TiHgCu2SSe3 (space group Cm) by SevenNet-l3i5+D3(BJ) (machine-learned potential) -> volume 22.3 Å³/atom
Li3PTe4 (space group P-43m) by r2SCAN -> volume 39.4 Å³/atom
HfIr2B2 (space group I4/mmm) by PBEsol -> volume 12.2 Å³/atom
Rb2I2BrCl3 (space group R3m) by PBEsol -> volume 33.6 Å³/atom
half-Heusler TiPtSn (space group F-43m) by r2SCAN -> volume 19.8 Å³/atom; vs lab value: volume 19.48 Å³/atom (diffraction)
WTaN2 (space group Cmc2_1) by PBEsol -> volume 10.4 Å³/atom
Ba2SH2 (space group P-3m1) by HSE06 -> volume 25.7 Å³/atom
SrCaHg2Sn2 (space group P3m1) by BEEF-vdW -> volume 29.6 Å³/atom
CsI (space group Fm-3m) by PBEsol -> volume 55.9 Å³/atom; vs lab value: CsI (Pm-3m): volume 47.62 Å³/atom (diffraction)
Zr3ZnN4 (space group I4/mmm) by r²SCAN+D3(BJ)+SOC -> volume 11.6 Å³/atom
CdY2Ag (space group P4/mmm) by SG4 -> volume 24.1 Å³/atom
InLuC3N6 (space group R3c) by HSE06 -> volume 14.8 Å³/atom
Ru2NiAl3 (space group P4/mmm) by optB88-vdW -> volume 13.1 Å³/atom
InSiTe3 (space group P-31m), -2.4% strain applied along the [1-100] axis by MACE-MPA-0+D3(BJ) (machine-learned potential) -> volume 30.4 Å³/atom
Y3Zn (space group P4/mmm) by MACE-MPA-0 (machine-learned potential) -> volume 27.8 Å³/atom
Hg6S2Se3Te (space group P3m1) by r2SCAN -> volume 29.3 Å³/atom
ordered CrS1.5Se0.5 (space group P3m1) by LDA+U -> volume 16.2 Å³/atom
BiInS2 (space group C2/m), under an applied pressure of 8 GPa by TM -> volume 21.7 Å³/atom
Ta3W2Ru (space group P4/mmm) by HSE06 -> volume 16.4 Å³/atom
BaMgPt2Al (space group I-4m2) by HSE06 -> volume 21.8 Å³/atom
W2SnSe3S2Te (space group Cm) by optB88-vdW -> volume 24.3 Å³/atom
corundum-type indium sulfide by r2SCAN -> volume 22.3 Å³/atom; vs lab value: volume 21.83 Å³/atom (diffraction)
Cs2HfBr5I (space group I4mm), +2% uniaxial strain along [110] by PBEsol -> volume 36.8 Å³/atom
SnRbP (space group R3m) by HSE12 -> volume 31.3 Å³/atom